crystal & symmetry & case & method & remark & volume [Å³/atom] & expt. \\
\hline
ordered In0.75Al0.25N & No. 156 & - & GGA-PBEsol & - & 14.1 & - \\
L21 Ni2MnIn & - & - & PET-OMat-S (machine-learned potential) & - & 13.8 & volume 14.01 Å³/atom (diffraction) \\
chromium nitride & No. 139 & uniaxial strain ε = -0.8% along [110] & GGA-PBE & - & 8.8 & unstrained CrN (Fm-3m): volume 8.92 Å³/atom (diffraction) \\
iron(III) tantalate & No. 65 & - & PET-OMat-S (machine-learned potential) & not the ground state & 11.5 & - \\
silver antimony sulfide & No. 47 & +2.4% (001) biaxial strain & PET-OMat-S (machine-learned potential) & - & 26.0 & unstrained AgSbS2 (C2/c): volume 23.17 Å³/atom (diffraction) \\
Pb6SnS7 & No. 166 & - & PET-MAD-S 1.6 (machine-learned potential) & - & 26.5 & - \\
TiSi & Cmmm & - & r²SCAN & - & 14.4 & - \\
YIn3N4 & Cmmm & - & GGA-PBE & - & 13.4 & - \\
Ca3Mg & No. 225 & - & GGA-PBE & - & 35.9 & - \\
L12 HfRh3 & - & at 12 GPa & r²SCAN & - & 14.3 & HfRh3 (Pm-3m) at ambient pressure: volume 14.96 Å³/atom (diffraction) \\
Ag3AsS3 & R3c & +1.5% uniaxial strain along [0001] & GGA-PBEsol & - & 20.5 & unstrained Ag3AsS3 (R3c): volume 21.03 Å³/atom (300 K, diffraction) \\
t-tellurium & - & +0.8% (0001) biaxial strain & PBE+D3(BJ) & - & 32.4 & unstrained Te (P3121): volume 33.94 Å³/atom (diffraction) \\
ordered W0.25Mo0.75O3 & No. 6 & - & vdW-DF & - & 14.0 & - \\
Li8GeO6 & P63cm & - & MACE-MPA-0 (machine-learned potential) & - & 9.7 & volume 9.37 Å³/atom (diffraction) \\
NaCl-type tin selenide & - & - & r²SCAN+rVV10 & - & 26.8 & volume 27.27 Å³/atom (diffraction) \\
zinc-blende ZnTe & - & uniaxial strain ε = +1.6% along [001] & PET-OMAD-S (machine-learned potential) & - & 28.1 & unstrained ZnTe (F-43m): volume 28.22 Å³/atom (diffraction) \\
Cd2HgF6 & C2/m & - & SevenNet-0+D3(BJ) (machine-learned potential) & - & 13.8 & - \\
ZrS2 & P21/c & - & GGA-PBEsol & - & 19.8 & - \\
ordered ZnS0.5Se0.5 & No. 156 & +1% (0001) biaxial strain & SevenNet-0 (machine-learned potential) & - & 22.2 & - \\
greenockite (cadmium sulfide) & - & +2% (10-10) biaxial strain & Stillinger-Weber (force field) & - & 25.6 & unstrained CdS (P63mc): volume 25.12 Å³/atom (diffraction) \\
Li2CuO2 & C2/c & - & DFT-LDA & - & 9.6 & Li2CuO2 (Immm): volume 9.62 Å³/atom (diffraction) \\
SnSSe & P3m1 & -0.8% biaxial strain in the (0001) plane & SevenNet-0+D3(BJ) (machine-learned potential) & - & 23.4 & - \\
Ge2CO6 & No. 5 & - & MACE-MPA-0 (machine-learned potential) & - & 11.7 & - \\
Ru4Cu3Al3 & No. 12 & +3% (001) biaxial strain & GGA-PBEsol & - & 13.1 & - \\